Relaxed structures from a DFT study of Er on W's site in WS2 (P63/mmc)

They can include metastable forms and reference structures, such as a clean host or a free molecule. Learned potentials proposed many of the starting structures, and made any amorphous part.

A periodic cell (ErS36W17, net moment 1 μB), relaxed in HSE06:
54
Lattice="9.5115 0 0 4.7557 8.2372 0 0 0 12.4942" pbc="T T T"
S 1.759 0.814 1.527
S 7.793 0.831 1.526
S 9.521 3.834 1.531
S 7.969 6.41 1.539
S 11.089 6.42 1.55
S 4.776 0.907 1.556
S 3.168 3.653 1.594
S 6.354 3.666 1.586
S 4.772 6.434 1.595
W 3.245 1.79 3.121
W 6.298 1.813 3.12
Er 9.523 1.813 3.128
W 4.756 4.58 3.12
W 7.924 4.639 3.121
W 11.086 4.65 3.12
W 6.441 7.261 3.119
W 9.518 7.319 3.12
W 12.621 7.289 3.119
S 3.169 3.654 4.647
S 4.772 6.433 4.644
S 1.763 0.811 4.717
S 7.789 0.827 4.719
S 4.777 0.905 4.684
S 6.354 3.667 4.654
S 9.522 3.839 4.714
S 7.969 6.41 4.701
S 11.09 6.42 4.689
S 3.171 1.83 7.821
S 6.34 1.831 7.821
S 9.512 1.83 7.819
S 4.755 4.576 7.82
S 7.926 4.576 7.82
S 11.097 4.577 7.82
S 6.341 7.322 7.822
S 9.512 7.324 7.821
S 12.682 7.323 7.82
W 1.59 0.921 9.368
W 4.761 0.921 9.368
W 7.931 0.921 9.368
W 3.175 3.666 9.368
W 6.346 3.666 9.368
W 9.517 3.666 9.367
W 4.76 6.412 9.367
W 7.931 6.412 9.368
W 11.102 6.412 9.367
S 3.17 1.832 10.916
S 6.341 1.832 10.916
S 9.511 1.831 10.916
S 4.755 4.577 10.915
S 7.926 4.577 10.913
S 11.096 4.578 10.914
S 6.34 7.323 10.914
S 9.512 7.323 10.915
S 12.681 7.323 10.915

A periodic cell (ErS36W17, charge -1), relaxed in HSE06:
54
Lattice="9.5115 0 0 4.7557 8.2372 0 0 0 12.4942" pbc="T T T"
S 1.738 0.827 1.53
S 7.771 0.827 1.522
S 9.51 3.839 1.534
S 4.752 0.91 1.564
S 3.173 3.666 1.583
S 6.356 3.663 1.588
S 4.761 6.425 1.589
S 7.948 6.42 1.554
S 11.084 6.411 1.562
W 3.208 1.81 3.119
W 6.285 1.807 3.119
Er 9.498 1.818 3.117
W 4.758 4.579 3.119
W 7.926 4.646 3.119
W 11.097 4.623 3.119
W 6.402 7.285 3.118
W 9.508 7.321 3.119
W 12.628 7.283 3.119
S 6.355 3.663 4.649
S 4.762 6.424 4.648
S 1.737 0.826 4.705
S 7.773 0.827 4.714
S 4.753 0.909 4.674
S 3.174 3.665 4.655
S 9.511 3.836 4.704
S 7.948 6.42 4.684
S 11.085 6.41 4.676
S 3.171 1.831 7.82
S 6.341 1.831 7.82
S 9.512 1.831 7.819
S 4.756 4.576 7.82
S 7.926 4.576 7.82
S 11.097 4.576 7.819
S 6.341 7.322 7.821
S 9.513 7.323 7.82
S 12.682 7.322 7.82
W 1.59 0.92 9.369
W 4.76 0.921 9.369
W 7.931 0.92 9.369
W 3.175 3.665 9.369
W 6.345 3.665 9.369
W 9.516 3.665 9.368
W 4.76 6.411 9.368
W 7.931 6.411 9.369
W 11.102 6.411 9.368
S 3.171 1.831 10.918
S 6.341 1.831 10.918
S 9.512 1.831 10.918
S 4.756 4.577 10.918
S 7.927 4.577 10.916
S 11.097 4.577 10.917
S 6.341 7.322 10.917
S 9.513 7.323 10.918
S 12.682 7.322 10.917

A periodic cell (ErS36W17, charge -2, net moment 1 μB), relaxed in HSE06:
54
Lattice="9.5115 0 0 4.7557 8.2372 0 0 0 12.4942" pbc="T T T"
S 1.73 0.836 1.515
S 7.78 0.834 1.51
S 9.512 3.828 1.517
S 4.755 0.91 1.557
S 3.173 3.665 1.584
S 6.352 3.664 1.586
S 4.761 6.42 1.587
S 7.943 6.418 1.561
S 11.087 6.413 1.558
W 3.212 1.812 3.119
W 6.286 1.811 3.119
Er 9.501 1.821 3.119
W 4.758 4.579 3.119
W 7.924 4.632 3.119
W 11.099 4.622 3.119
W 6.388 7.291 3.119
W 9.51 7.322 3.119
W 12.635 7.284 3.119
S 1.73 0.835 4.723
S 7.782 0.833 4.728
S 4.755 0.908 4.682
S 3.173 3.665 4.654
S 6.352 3.664 4.652
S 9.513 3.826 4.721
S 4.761 6.419 4.652
S 7.943 6.417 4.678
S 11.088 6.412 4.681
S 3.171 1.831 7.819
S 6.341 1.831 7.819
S 9.512 1.831 7.817
S 4.756 4.577 7.817
S 7.926 4.577 7.819
S 11.097 4.577 7.818
S 6.341 7.322 7.819
S 9.512 7.323 7.819
S 12.682 7.323 7.818
W 1.59 0.92 9.368
W 4.76 0.921 9.368
W 7.931 0.92 9.368
W 3.175 3.665 9.368
W 6.345 3.665 9.368
W 9.516 3.665 9.368
W 4.76 6.41 9.368
W 7.93 6.411 9.368
W 11.102 6.411 9.368
S 3.171 1.831 10.918
S 6.342 1.831 10.918
S 9.512 1.831 10.919
S 4.756 4.576 10.919
S 7.926 4.576 10.917
S 11.098 4.577 10.918
S 6.341 7.322 10.918
S 9.512 7.322 10.918
S 12.682 7.322 10.918

A periodic cell (ErS36W17, charge -3), relaxed in HSE06:
54
Lattice="9.5115 0 0 4.7557 8.2372 0 0 0 12.4942" pbc="T T T"
S 1.722 0.845 1.498
S 7.793 0.842 1.494
S 4.76 0.909 1.549
S 9.516 3.816 1.498
S 3.17 3.663 1.586
S 6.346 3.665 1.584
S 4.761 6.414 1.586
S 7.936 6.415 1.571
S 11.091 6.418 1.554
W 3.216 1.807 3.12
W 6.288 1.815 3.119
Er 9.502 1.822 3.119
W 4.756 4.578 3.119
W 7.923 4.613 3.118
W 11.097 4.625 3.119
W 6.371 7.299 3.12
W 9.513 7.325 3.119
W 12.643 7.287 3.12
S 1.721 0.845 4.74
S 7.794 0.841 4.744
S 4.761 0.908 4.689
S 3.17 3.663 4.652
S 6.347 3.666 4.653
S 9.516 3.815 4.738
S 4.76 6.413 4.655
S 7.936 6.414 4.668
S 11.092 6.417 4.685
S 3.171 1.831 7.817
S 6.341 1.831 7.817
S 9.512 1.832 7.815
S 4.756 4.578 7.815
S 7.926 4.576 7.818
S 11.097 4.577 7.817
S 6.34 7.322 7.818
S 9.511 7.323 7.818
S 12.683 7.324 7.816
W 1.589 0.92 9.368
W 4.76 0.92 9.369
W 7.931 0.92 9.368
W 3.176 3.665 9.368
W 6.344 3.665 9.368
W 9.516 3.665 9.369
W 4.759 6.41 9.368
W 7.929 6.41 9.368
W 11.102 6.411 9.368
S 3.171 1.831 10.92
S 6.343 1.83 10.92
S 9.512 1.831 10.922
S 4.757 4.576 10.922
S 7.926 4.575 10.919
S 11.098 4.577 10.919
S 6.34 7.322 10.919
S 9.512 7.321 10.919
S 12.683 7.322 10.919

A periodic cell (ErS36W17, charge -1, net moment 2 μB), relaxed in HSE06:
54
Lattice="9.5115 0 0 4.7557 8.2372 0 0 0 12.4942" pbc="T T T"
S 1.746 0.826 1.514
S 7.79 0.839 1.517
S 4.772 0.899 1.542
S 9.515 3.844 1.513
S 7.946 6.414 1.543
S 11.084 6.432 1.545
S 3.144 3.648 1.6
S 6.343 3.666 1.587
S 4.758 6.418 1.591
W 3.245 1.769 3.12
W 6.289 1.81 3.12
Er 9.514 1.832 3.12
W 4.744 4.573 3.12
W 7.904 4.643 3.12
W 11.076 4.669 3.12
W 6.403 7.267 3.12
W 9.509 7.323 3.12
W 12.628 7.292 3.12
S 3.144 3.648 4.64
S 4.759 6.418 4.649
S 1.746 0.826 4.726
S 7.79 0.837 4.723
S 4.772 0.898 4.698
S 6.343 3.665 4.653
S 9.515 3.843 4.728
S 7.946 6.414 4.697
S 11.085 6.431 4.694
S 3.171 1.831 7.819
S 6.341 1.831 7.819
S 9.512 1.831 7.817
S 4.755 4.576 7.818
S 7.925 4.576 7.82
S 11.097 4.577 7.819
S 6.34 7.322 7.82
S 9.512 7.323 7.82
S 12.682 7.323 7.819
W 1.589 0.92 9.368
W 4.76 0.92 9.368
W 7.932 0.92 9.367
W 3.175 3.665 9.367
W 6.344 3.665 9.368
W 9.516 3.665 9.367
W 4.76 6.41 9.367
W 7.93 6.41 9.367
W 11.102 6.411 9.367
S 3.171 1.831 10.916
S 6.342 1.831 10.916
S 9.512 1.831 10.918
S 4.755 4.576 10.917
S 7.926 4.576 10.915
S 11.097 4.577 10.915
S 6.34 7.321 10.915
S 9.512 7.322 10.915
S 12.682 7.322 10.915

A periodic cell (ErS36W17, net moment 3 μB), relaxed in HSE06:
54
Lattice="9.5115 0 0 4.7557 8.2372 0 0 0 12.4942" pbc="T T T"
S 1.738 0.83 1.51
S 7.785 0.835 1.513
S 4.762 0.897 1.54
S 9.513 3.842 1.51
S 7.948 6.421 1.546
S 11.081 6.425 1.54
S 3.157 3.655 1.594
S 6.354 3.657 1.593
S 4.758 6.422 1.591
W 3.238 1.783 3.12
W 6.269 1.789 3.121
Er 9.51 1.83 3.119
W 4.752 4.574 3.119
W 7.925 4.654 3.12
W 11.089 4.658 3.119
W 6.407 7.282 3.118
W 9.514 7.325 3.12
W 12.611 7.28 3.118
S 3.156 3.656 4.646
S 6.355 3.657 4.648
S 4.757 6.422 4.647
S 1.739 0.83 4.728
S 7.785 0.836 4.726
S 4.761 0.896 4.701
S 9.512 3.841 4.729
S 7.948 6.422 4.693
S 11.082 6.425 4.698
S 3.172 1.83 7.821
S 6.34 1.83 7.821
S 9.512 1.83 7.819
S 4.756 4.576 7.819
S 7.926 4.576 7.821
S 11.097 4.575 7.82
S 6.341 7.321 7.822
S 9.511 7.323 7.821
S 12.683 7.322 7.82
W 1.59 0.92 9.368
W 4.76 0.92 9.369
W 7.932 0.92 9.368
W 3.176 3.666 9.368
W 6.345 3.666 9.368
W 9.516 3.665 9.367
W 4.76 6.41 9.368
W 7.93 6.411 9.368
W 11.102 6.411 9.367
S 3.17 1.831 10.916
S 6.342 1.831 10.916
S 9.511 1.831 10.917
S 4.755 4.577 10.917
S 7.925 4.576 10.914
S 11.097 4.577 10.914
S 6.34 7.322 10.915
S 9.512 7.321 10.914
S 12.682 7.322 10.914

A periodic cell (ErS36W17, charge +1, net moment 2 μB), relaxed in DD-RSH-CAM:
54
Lattice="9.5115 0 0 4.7557 8.2372 0 0 0 12.4942" pbc="T T T"
S 1.75 0.818 1.518
S 7.774 0.827 1.517
S 4.763 0.899 1.543
S 9.51 3.858 1.521
S 7.953 6.422 1.536
S 11.081 6.424 1.541
S 3.155 3.652 1.593
S 6.358 3.656 1.591
S 4.76 6.423 1.587
W 3.235 1.778 3.12
W 6.274 1.791 3.124
Er 9.509 1.828 3.119
W 4.755 4.575 3.119
W 7.917 4.668 3.122
W 11.084 4.661 3.119
W 6.412 7.268 3.116
W 9.511 7.324 3.119
W 12.615 7.282 3.114
S 3.153 3.656 4.646
S 4.758 6.425 4.649
S 1.751 0.819 4.719
S 7.773 0.83 4.721
S 4.76 0.898 4.698
S 6.357 3.659 4.651
S 9.508 3.857 4.719
S 7.95 6.427 4.703
S 11.084 6.426 4.696
S 3.172 1.828 7.822
S 6.34 1.828 7.822
S 9.512 1.829 7.819
S 4.756 4.574 7.821
S 7.926 4.575 7.821
S 11.096 4.574 7.82
S 6.341 7.32 7.822
S 9.511 7.322 7.821
S 12.682 7.321 7.82
W 1.591 0.92 9.369
W 4.761 0.92 9.37
W 7.932 0.92 9.368
W 3.175 3.666 9.368
W 6.346 3.666 9.368
W 9.517 3.666 9.367
W 4.761 6.412 9.368
W 7.931 6.411 9.368
W 11.102 6.412 9.366
S 3.168 1.831 10.917
S 6.341 1.831 10.916
S 9.51 1.832 10.917
S 4.754 4.577 10.915
S 7.925 4.577 10.914
S 11.095 4.578 10.914
S 6.34 7.322 10.915
S 9.511 7.321 10.915
S 12.679 7.322 10.914

A periodic cell (ErS36W17, net moment 1 μB), relaxed in DD-RSH-CAM with forces of up to 0.13 eV/Å left:
54
Lattice="9.5115 0 0 4.7557 8.2372 0 0 0 12.4942" pbc="T T T"
S 1.762 0.812 1.522
S 7.79 0.829 1.52
S 9.522 3.838 1.526
S 7.97 6.409 1.537
S 11.09 6.42 1.549
S 4.777 0.908 1.556
S 3.17 3.654 1.59
S 6.354 3.667 1.583
S 4.773 6.435 1.592
W 3.241 1.792 3.121
W 6.301 1.815 3.12
Er 9.522 1.812 3.128
W 4.755 4.582 3.12
W 7.924 4.636 3.12
W 11.085 4.648 3.12
W 6.442 7.261 3.119
W 9.518 7.319 3.12
W 12.624 7.289 3.119
S 3.17 3.655 4.65
S 4.773 6.434 4.647
S 1.767 0.809 4.723
S 7.785 0.825 4.725
S 4.777 0.906 4.684
S 6.353 3.668 4.657
S 9.523 3.843 4.719
S 7.969 6.409 4.702
S 11.091 6.42 4.689
S 3.171 1.83 7.819
S 6.34 1.83 7.819
S 9.511 1.83 7.817
S 4.754 4.576 7.818
S 7.925 4.576 7.818
S 11.097 4.576 7.818
S 6.341 7.322 7.82
S 9.512 7.323 7.818
S 12.681 7.322 7.818
W 1.59 0.921 9.368
W 4.761 0.921 9.369
W 7.931 0.921 9.368
W 3.175 3.666 9.368
W 6.345 3.666 9.368
W 9.517 3.666 9.367
W 4.76 6.412 9.367
W 7.931 6.412 9.368
W 11.102 6.412 9.367
S 3.17 1.832 10.918
S 6.34 1.831 10.918
S 9.511 1.831 10.918
S 4.754 4.577 10.917
S 7.926 4.577 10.915
S 11.095 4.578 10.916
S 6.34 7.322 10.916
S 9.512 7.323 10.917
S 12.68 7.323 10.917

A periodic cell (ErS36W17, charge -1), relaxed in DD-RSH-CAM:
54
Lattice="9.5115 0 0 4.7557 8.2372 0 0 0 12.4942" pbc="T T T"
S 1.742 0.826 1.524
S 7.768 0.826 1.516
S 9.511 3.843 1.528
S 4.753 0.91 1.563
S 3.173 3.666 1.581
S 6.356 3.663 1.585
S 4.761 6.425 1.586
S 7.948 6.42 1.552
S 11.085 6.412 1.56
W 3.208 1.81 3.119
W 6.286 1.807 3.119
Er 9.498 1.817 3.117
W 4.758 4.579 3.119
W 7.926 4.645 3.119
W 11.096 4.623 3.119
W 6.402 7.285 3.118
W 9.508 7.32 3.119
W 12.629 7.284 3.119
S 1.74 0.825 4.711
S 7.77 0.825 4.72
S 4.753 0.909 4.676
S 3.174 3.666 4.657
S 6.356 3.663 4.652
S 9.511 3.84 4.709
S 4.763 6.425 4.651
S 7.948 6.42 4.686
S 11.086 6.411 4.678
S 3.171 1.83 7.818
S 6.34 1.83 7.818
S 9.511 1.83 7.817
S 4.756 4.576 7.817
S 7.926 4.576 7.818
S 11.097 4.576 7.817
S 6.341 7.322 7.819
S 9.512 7.323 7.817
S 12.681 7.322 7.817
W 1.59 0.92 9.369
W 4.76 0.92 9.369
W 7.931 0.92 9.369
W 3.175 3.665 9.369
W 6.345 3.666 9.369
W 9.516 3.665 9.368
W 4.76 6.411 9.368
W 7.931 6.411 9.369
W 11.101 6.411 9.368
S 3.171 1.831 10.92
S 6.34 1.83 10.92
S 9.511 1.831 10.921
S 4.755 4.576 10.921
S 7.926 4.577 10.919
S 11.097 4.577 10.919
S 6.34 7.322 10.919
S 9.512 7.323 10.92
S 12.681 7.322 10.919

A periodic cell (ErS36W17, charge -2, net moment 1 μB), relaxed in DD-RSH-CAM:
54
Lattice="9.5115 0 0 4.7557 8.2372 0 0 0 12.4942" pbc="T T T"
S 1.734 0.834 1.509
S 7.777 0.832 1.504
S 9.513 3.833 1.512
S 4.756 0.91 1.555
S 3.173 3.665 1.583
S 6.353 3.664 1.584
S 4.761 6.421 1.585
S 7.943 6.418 1.559
S 11.087 6.414 1.556
W 3.212 1.81 3.119
W 6.286 1.81 3.119
Er 9.5 1.82 3.119
W 4.758 4.579 3.119
W 7.926 4.632 3.119
W 11.097 4.624 3.119
W 6.389 7.292 3.119
W 9.51 7.322 3.119
W 12.634 7.285 3.119
S 1.734 0.833 4.728
S 7.779 0.831 4.734
S 4.756 0.908 4.684
S 3.173 3.665 4.656
S 6.353 3.664 4.654
S 9.514 3.831 4.726
S 4.762 6.42 4.654
S 7.943 6.418 4.68
S 11.088 6.413 4.683
S 3.171 1.831 7.816
S 6.341 1.831 7.816
S 9.511 1.831 7.814
S 4.755 4.577 7.814
S 7.925 4.576 7.816
S 11.097 4.576 7.816
S 6.34 7.322 7.817
S 9.511 7.323 7.816
S 12.682 7.322 7.816
W 1.59 0.92 9.368
W 4.76 0.92 9.368
W 7.931 0.92 9.368
W 3.175 3.665 9.368
W 6.344 3.665 9.368
W 9.516 3.665 9.368
W 4.76 6.41 9.368
W 7.93 6.411 9.368
W 11.102 6.411 9.368
S 3.171 1.831 10.921
S 6.341 1.83 10.921
S 9.512 1.831 10.922
S 4.756 4.576 10.922
S 7.926 4.576 10.919
S 11.097 4.577 10.92
S 6.34 7.321 10.92
S 9.512 7.322 10.92
S 12.682 7.322 10.92

A periodic cell (ErS36W17, charge -3), relaxed in DD-RSH-CAM:
54
Lattice="9.5115 0 0 4.7557 8.2372 0 0 0 12.4942" pbc="T T T"
S 1.726 0.843 1.494
S 7.79 0.84 1.489
S 4.761 0.909 1.546
S 9.517 3.821 1.494
S 3.169 3.663 1.585
S 6.348 3.665 1.583
S 4.761 6.416 1.585
S 7.937 6.415 1.569
S 11.091 6.419 1.551
W 3.217 1.805 3.12
W 6.287 1.812 3.118
Er 9.502 1.822 3.119
W 4.756 4.578 3.119
W 7.925 4.615 3.118
W 11.095 4.627 3.119
W 6.374 7.3 3.12
W 9.513 7.325 3.119
W 12.64 7.287 3.12
S 1.726 0.843 4.745
S 7.791 0.839 4.749
S 4.762 0.908 4.692
S 3.169 3.663 4.653
S 6.349 3.665 4.653
S 9.517 3.82 4.743
S 4.76 6.415 4.655
S 7.937 6.414 4.67
S 11.092 6.418 4.688
S 3.171 1.831 7.815
S 6.341 1.831 7.815
S 9.511 1.831 7.812
S 4.756 4.577 7.812
S 7.925 4.576 7.816
S 11.097 4.577 7.814
S 6.339 7.322 7.816
S 9.511 7.323 7.815
S 12.682 7.324 7.814
W 1.589 0.92 9.368
W 4.76 0.92 9.369
W 7.931 0.92 9.368
W 3.176 3.665 9.368
W 6.343 3.664 9.368
W 9.516 3.665 9.369
W 4.759 6.409 9.368
W 7.929 6.41 9.368
W 11.102 6.411 9.368
S 3.171 1.83 10.922
S 6.343 1.83 10.923
S 9.512 1.83 10.924
S 4.756 4.576 10.925
S 7.925 4.575 10.921
S 11.098 4.577 10.921
S 6.34 7.321 10.921
S 9.512 7.321 10.922
S 12.682 7.322 10.922

A periodic cell (ErS36W17, charge -1, net moment 2 μB), relaxed in DD-RSH-CAM:
54
Lattice="9.5115 0 0 4.7557 8.2372 0 0 0 12.4942" pbc="T T T"
S 1.75 0.824 1.508
S 7.787 0.838 1.511
S 4.772 0.9 1.54
S 9.515 3.849 1.508
S 7.945 6.415 1.54
S 11.084 6.433 1.543
S 3.144 3.648 1.596
S 6.344 3.666 1.585
S 4.759 6.418 1.588
W 3.243 1.769 3.12
W 6.289 1.809 3.12
Er 9.515 1.832 3.12
W 4.744 4.572 3.12
W 7.906 4.644 3.12
W 11.076 4.669 3.12
W 6.403 7.268 3.12
W 9.509 7.323 3.12
W 12.63 7.292 3.12
S 3.144 3.648 4.643
S 1.75 0.824 4.732
S 7.787 0.836 4.729
S 4.773 0.898 4.7
S 6.344 3.666 4.655
S 9.515 3.848 4.733
S 4.759 6.418 4.652
S 7.946 6.414 4.699
S 11.085 6.432 4.696
S 3.171 1.831 7.817
S 6.34 1.831 7.817
S 9.511 1.83 7.815
S 4.754 4.576 7.815
S 7.925 4.576 7.817
S 11.097 4.576 7.817
S 6.34 7.321 7.818
S 9.511 7.323 7.817
S 12.682 7.322 7.816
W 1.589 0.92 9.368
W 4.76 0.92 9.368
W 7.931 0.92 9.367
W 3.175 3.665 9.367
W 6.344 3.665 9.368
W 9.516 3.665 9.367
W 4.759 6.41 9.367
W 7.93 6.411 9.367
W 11.101 6.411 9.367
S 3.17 1.831 10.918
S 6.341 1.831 10.918
S 9.511 1.83 10.92
S 4.755 4.576 10.92
S 7.925 4.575 10.917
S 11.097 4.577 10.917
S 6.34 7.321 10.917
S 9.512 7.321 10.918
S 12.682 7.322 10.918

A periodic cell (ErS36W17, net moment 3 μB), relaxed in DD-RSH-CAM:
54
Lattice="9.5115 0 0 4.7557 8.2372 0 0 0 12.4942" pbc="T T T"
S 1.743 0.828 1.504
S 7.781 0.833 1.507
S 4.763 0.898 1.537
S 9.513 3.847 1.505
S 7.949 6.422 1.544
S 11.081 6.425 1.537
S 3.157 3.655 1.591
S 6.355 3.658 1.59
S 4.758 6.422 1.588
W 3.237 1.784 3.12
W 6.27 1.79 3.122
Er 9.511 1.83 3.119
W 4.753 4.574 3.119
W 7.925 4.654 3.121
W 11.089 4.658 3.119
W 6.406 7.282 3.118
W 9.514 7.326 3.12
W 12.612 7.281 3.117
S 3.157 3.656 4.648
S 4.758 6.422 4.65
S 1.743 0.828 4.734
S 7.781 0.834 4.732
S 4.761 0.896 4.703
S 6.355 3.658 4.651
S 9.513 3.846 4.734
S 7.948 6.423 4.695
S 11.083 6.426 4.7
S 3.172 1.83 7.819
S 6.34 1.83 7.819
S 9.511 1.83 7.816
S 4.756 4.575 7.816
S 7.925 4.576 7.819
S 11.097 4.575 7.818
S 6.34 7.321 7.819
S 9.51 7.322 7.819
S 12.683 7.322 7.818
W 1.589 0.92 9.368
W 4.76 0.92 9.369
W 7.932 0.92 9.368
W 3.176 3.666 9.368
W 6.345 3.666 9.368
W 9.516 3.665 9.367
W 4.76 6.41 9.368
W 7.93 6.411 9.368
W 11.101 6.411 9.367
S 3.169 1.831 10.918
S 6.342 1.831 10.918
S 9.511 1.831 10.919
S 4.755 4.577 10.919
S 7.925 4.576 10.916
S 11.097 4.577 10.916
S 6.34 7.321 10.917
S 9.511 7.321 10.917
S 12.681 7.321 10.916
